formula  space group  case  functional  remark  result  experimental value
Pb2HfSnO6 (lead hafnium tin oxide)  P4/mmm  -  GGA-PBEsol  -  density 9.792 g/cm³; mean distance to the closest neighbouring atom 2.207 Å; length of lattice vector a 4.103 Å; c-axis lattice parameter 8.133 Å; average distance from the Hf site to its 6 nearest neighbors 2.049 Å  -
WMoO6  P21  +2% biaxial strain in the (001) plane  GGA-PBEsol  -  strain energy 4.058 meV per atom; mean in-plane stress σ∥ (positive = tensile) 3.142 GPa  -
Be-Pt compound Be12Pt  I4/mmm  +2.25% [001] uniaxial strain  GGA-PBE  -  lowest optical-branch frequency at the BZ center (negative for an imaginary mode) 88.25 cm⁻¹  -
VWB4 (vanadium tungsten boride)  P-6m2  -  r²SCAN  -  theoretical band gap 0.0 eV  -
CuGaAsCl  I212121  -  GGA-PBE  doubtful: the gap is so narrow that the bands may be inverted  hole effective mass mh* harmonically averaged over directions 0.992 mₑ  -
Sc5InN6  C2/m  +1% biaxial strain in the (001) plane  GGA-PBEsol  -  d_max from Sc to its first coordination shell 2.288 Å; out-of-plane strain normal to (001) -0.617 %  -
Na2In2GeS6  Cc  -0.8% uniaxial strain along [001]  HSE06@PBE  -  theoretical Eg^dir 3.344 eV  unstrained Na2In2GeS6 (Cc): band gap 3.17 eV (powder, 298 K, UV-vis diffuse reflectance)
cubic perovskite cesium calcium fluoride  Pm-3m  -2% (001) biaxial strain  MACE-MPA-0+D3(BJ) (machine-learned potential)  -  atomic volume 18 Å³/atom  -
gray antimony (Sb)  -  -  GGA-PBE  -  lowest optical-branch frequency at the BZ center (negative for an imaginary mode) 110.3 cm⁻¹  -
Sn2SSe  R-3m  -  rev-vdW-DF2  -  atomic volume 27 Å³/atom  -
W2MoSi6 (tungsten molybdenum silicide)  Immm  -  GGA-PBE  -  atomic volume 14 Å³/atom  -
chalcopyrite zinc silicon arsenide  -  -1% (100) biaxial strain  PBEsol+U  -  atomic volume 21 Å³/atom  -
WC-type NbN  P-6m2  -1.2% biaxial strain in the (10-10) plane  GGA-PBEsol  -  c-axis lattice parameter 2.821 Å; density 8.482 g/cm³; mean distance to the closest neighbouring atom 2.197 Å; distance from niobium to the closest atom in its first coordination shell 2.197 Å; d_max from Nb to its first coordination shell 2.209 Å; out-of-plane strain normal to (10-10) 0.753 %  unstrained NbN (WC type, P-6m2): a = 2.95, c = 2.772 Å (N-deficient, NbN0.80-NbN0.90); unstrained NbN (cubic, Fm-3m): density 8.47 g/cm³ (298 K)
Cd2AsI  R3m  -  r²SCAN  -  theoretical Eg^dir 0.157 eV  -
Cu-Ga-Al compound CuGaAl  R-3m  -  GGA-PBEsol  -  density 5.623 g/cm³; mean distance to the closest neighbouring atom 2.480 Å; length of lattice vector a 4.063 Å; c-axis lattice parameter 19.86 Å; average distance from the Cu site to its 8 nearest neighbors 2.486 Å  -
CuMnSb (copper manganese antimonide)  I-4m2  +1% [110] uniaxial strain  SevenNet-0 (machine-learned potential)  doubtful  strain energy 0.272 meV per atom; uniaxial stress (+ tensile, − compressive) 0.469 GPa  -
Lu2Ge2O5  P-3m1  -  r²SCAN+rVV10  -  electron effective mass 0.38 mₑ  -
SiNbAlC  P-3m1  -  DFT-LDA  -  atomic volume 13 Å³/atom  -
lithium antimonide  Fm-3m  -  r²SCANh  -  theoretical band gap 1.5 eV  band gap 1.25 eV (β)
Cs2CuScCl6 (cesium copper scandium chloride)  P-3m1  -1% (11-20) biaxial strain  GGA-PBEsol  -  theoretical band gap 1.7 eV  -
Ru3CN2  Amm2  -  GGA-PBEsol  -  atomic volume 10 Å³/atom  -
beta-Ga2Se3  Cc  -  HSE06@PBE  -  theoretical band gap 1.8 eV  band gap 2.04 eV (β, 77 K, indirect, electroabsorption)
BaCaTi2O6 (barium calcium titanium oxide)  P4mm  -  rigid-ion Morse (force field)  doubtful: it relaxed to a cell whose proportions differ from the given one's by over 8%; without LO-TO splitting  highest optical phonon frequency at Γ 748 cm⁻¹  -
Hf4C3N  R-3m  -1.2% (11-20) biaxial strain  GGA-PBEsol  -  out-of-plane strain normal to (11-20) 0.615 %  -